formula & symmetry & case & theory & remark & net magnetic moment [μB/atom] & experiment \\
\hline
Ce₂O₂S & P3̄m1, no. 164 & - & PBEsol+SOC & - & 0.4 & - \\
AlCo₃Ge₂ & P6/mmm, no. 191 & in the unit cell of SnCo₃Ge₂ & DFT-LDA & - & 0.0 & - \\
Mg₂Mn₅STe₆ & R3m, no. 160 & - & GGA-PBEsol & not the ground state & 1.8 & - \\
NaGdSe₂ & R3̄m, no. 166 & (0001)-plane biaxial strain: -1.6% & BLYP+U & - & 1.8 & - \\
RhNi₂Ag₃ & P4/mmm, no. 123 & - & r²SCAN+rVV10 & - & 0.3 & - \\
VO₂ & P6₃mc, no. 186 & - & rVV10+SOC & - & 0.3 & - \\
MnCoPtNi & Pmmm, no. 47 & - & MVS & - & 1.7 & - \\
MnPtNi₄ & P2/m, no. 10 & - & GGA-PBEsol & - & 1.0 & - \\
Fe₂PtPd & Cmmm, no. 65 & - & GGA-PBEsol & - & 1.6 & - \\
CoPdNi4 & Cmmm & +2.25% biaxial strain in the (001) plane & WC & - & 0.8 & - \\
CmPt₂ & Fd3̄m, no. 227 & - & r²SCAN & - & 2.3 & - \\
CeSH & P6₃/mmc, no. 194 & - & WC & - & 0.3 & - \\
hexagonal ErSi₂ & - & - & PBEsol+SOC & not the ground state & 0.7 & - \\
Cu₃Mn & R3̄m, no. 166 & - & HSE12s & not the ground state & 1.2 & - \\
TiMnTe₄ & P3̄m1, no. 164 & shear strain of +1.5% between the [112̄0] and [0001] directions & DFT-LDA & - & 0.5 & - \\
D03-ordered Fe₃Al & - & (111)-plane biaxial strain: +1.2% & LAK & - & 2.0 & unstrained Fe3Al (Fm-3m): saturation moment per atom 1.3 μB \\
NiCu & Pm3̄m, no. 221 & - & GGA-PBEsol & - & 0.1 & - \\
ordered Ni₄Sn₀.₅Ge₀.₅ & C2/m, no. 12 & in the unit cell of Pd₈SnGe & BEEF-vdW & - & 0.2 & - \\
Cu₂NiSiO₄ & P2/m, no. 10 & -0.8% [001] uniaxial strain & HSE & - & 0.2 & - \\
LaRhBiO₆ & P312, no. 149 & - & r²SCAN+rVV10 & - & 0.1 & - \\
Fe₂PdPtNi₄B₄ & Amm2, no. 38 & - & r²SCAN+rVV10 & - & 0.5 & - \\
Cs2SrMnBr6 & P-3m1 & - & DFT-LDA & - & 0.5 & - \\
TiCrSi₃C₅ & P3m1, no. 156 & - & v2-sregTM & - & 0.2 & - \\
stannite-type Cu₂MnSnS₄ & - & (110)-plane biaxial strain: +1% & HSE & - & 0.6 & unstrained Cu2MnSnS4 (I-42m): saturation moment per atom 0.5875 μB (in a saturating field, 1.4 K, vibrating-sample magnetometry) \\